Computed values

[PET-MAD-S 1.6 (machine-learned potential)] Ba6FIn2N (Fm-3m), -3.6% uniaxial strain along [001]: volume = 33.8 Å³ per atom
[PBE+D3(BJ)] BiNbTe4 (P-6m2): density of states within about 0.2 eV of the Fermi level = 0.862 states/eV per atom
[PBEsol] Al2NP (P3m1): shear modulus (Hill average) = 45.04 GPa, Young's modulus (Hill average) = 119.7 GPa, elastic constant C11 = 163.2 GPa, elastic constant C12 = 103.0 GPa, elastic constant C13 = 67.49 GPa, elastic constant C33 = 255.3 GPa
[r²SCAN] titanium niobium vanadium oxide Ti2NbVO8 (Cm): net moment = 0.17 μB per atom
[SevenNet-0 (machine-learned potential)] lanthanum scandium copper oxide LaScCu2O4 (C2/m): lowest optical phonon at the zone centre (negative if imaginary) = 66.45 cm⁻¹
[PBEsol] strontium tin lead oxide Sr2SnPbO6 (P4/mmm) (remark: doubtful: it includes the strain energy of another functional's geometry): energy of formation = -2.00 eV per atom
[rev-vdW-DF2] Ti7SiC8 (P3m1): density = 4.042 g/cm³, mean distance to the nearest neighbour = 1.909 Å, lattice constant a = 2.989 Å, lattice constant c = 24.39 Å, mean distance from the Ti site to its first shell of neighbours = 2.004 Å
[revPBE] Au2AlSn intermetallic (P-6m2), -2.25% uniaxial strain along [0001], other dimensions held: density of states within about 0.2 eV of the Fermi level = 0.292 states/eV per atom, mean Fermi velocity = 10.71 10⁵ m/s, energy relative to the unstrained cell = 4.215 meV/atom, uniaxial stress, positive in tension = -3.317 GPa
[WC] H2TaNbO6 (R-3): mean electron mass = 0.53 electron masses
[GLLB-SC] gallium aluminum nitride Ga2AlN3 (P-3m1), at 8 GPa (remark: doubtful): hole mass (harmonic mean over directions) = 0.767 m_e
[PBEsol] tungsten rhenium oxide WReO6 (P4/mmm) (remark: doubtful): lattice constant c = 3.786 Å
[r²SCAN] Ta2O5 (I4/mmm): lattice constant a = 5.246 Å, lattice constant c = 9.555 Å, density = 5.580 g/cm³, mean distance to the nearest neighbour = 1.906 Å [measured: Ta2O5 (α, tetragonal): density = 8.53 g/cm³ (X-ray)]
[r²SCAN] SC16 AlAs: volume = 21.1 Å³ per atom [measured: AlAs (F-43m): volume = 22.67 Å³/atom (diffraction)]
[PBEsol] L12 MnZn3 (Pm-3m), spins alternating (001) planes (remark: doubtful: it includes the strain energy of another functional's geometry): energy relative to the ferromagnetic start = -41.81 meV per Mn atom
[PBE] Mn3Co3Sn2 intermetallic (Amm2), -2% biaxial strain in the (001) plane: net moment = 1.31 μB per atom
[mBJ] rutile-type F2Ni: largest spin moment on one atom = 1.859 μB [measured: ordered moment = 2 μB (rutile, for Ni)]
[RPBE] ordered In0.75Al0.25P (P3m1): calculated smallest direct gap = 0.911 eV [measured: In0.75Al0.25P (alloy, P63mc): band gap = 2.05 eV (nanostructure, 300 K, cathodoluminescence)]
[PBEsol] pyrochlore La2O7Ti2 (Fd-3m), +1% biaxial strain in the (001) plane: volume = 12.8 Å³ per atom [measured: unstrained La2O7Ti2 (P21): volume = 12.65 Å³/atom (diffraction)]
[PBEsol] ordered Cd0.5Zn0.5MoO4 (P2), -0.8% biaxial strain in the (100) plane: energy relative to the unstrained cell = 1.216 meV/atom, mean in-plane stress, positive in tension = -1.544 GPa
[PBEsol] SnGe3S4 (C2/m): energy of formation = -0.33 eV per atom
[HSE06@PBE] lead hafnium tin oxide Pb2HfSnO6 (I4/m), +1.6% biaxial strain in the (100) plane: calculated smallest direct gap = 3.466 eV
[PBE] Mg4Sn3SiP8 (P3m1): density = 3.069 g/cm³, mean distance to the nearest neighbour = 2.419 Å, lattice constant a = 8.204 Å, lattice constant c = 6.768 Å, mean distance from the P site to its first shell of neighbours = 2.468 Å
[rev-vdW-DF2] MgGe2Sn3O6 (P4mm): volume = 16.8 Å³ per atom
[r²SCAN] TaOTe (Cmmm): energy of formation = -1.26 eV per atom
[GW (G0W0 from PBE)] Br2ClCuLi2 (P3m1): calculated smallest direct gap = 3.569 eV
[PBEsol] ordered Hg0.5Zn0.5Se (P6_3mc): lowest optical phonon at the zone centre (negative if imaginary) = 21.55 cm⁻¹
[r²SCAN] ordered AlP0.8As0.2 (Imm2), -3% uniaxial strain along [100], other dimensions held: calculated band gap = 1.50 eV
[MACE-MPA-0 (machine-learned potential)] MnB2 (P6/mmm), +6.75% shear strain between [11-20] and [0001] (remark: not the ground state): energy relative to the unstrained cell = 19.47 meV/atom, shear stress = 12.86 GPa
[PBEsol] MnCo3Ni intermetallic (R3m), at 2 GPa: change in volume = -0.829 %
[HSE06@PBE] monoclinic O2Zr, +1.5% biaxial strain in the (001) plane: calculated smallest direct gap = 5.556 eV [measured: unstrained O2Zr (monoclinic, P21/c): smallest direct gap = 5.3 eV (electron energy loss spectroscopy)]
[PET-OMAD-S+D3(BJ) (machine-learned potential)] ordered InSe0.5S0.5 (P-6m2), -1% uniaxial strain along [11-20]: energy relative to the unstrained cell = 0.531 meV/atom, uniaxial stress, positive in tension = -0.636 GPa
[PBEsol] ordered Sn0.5Ge0.5C3 (P-42m): mean electron mass = 0.49 electron masses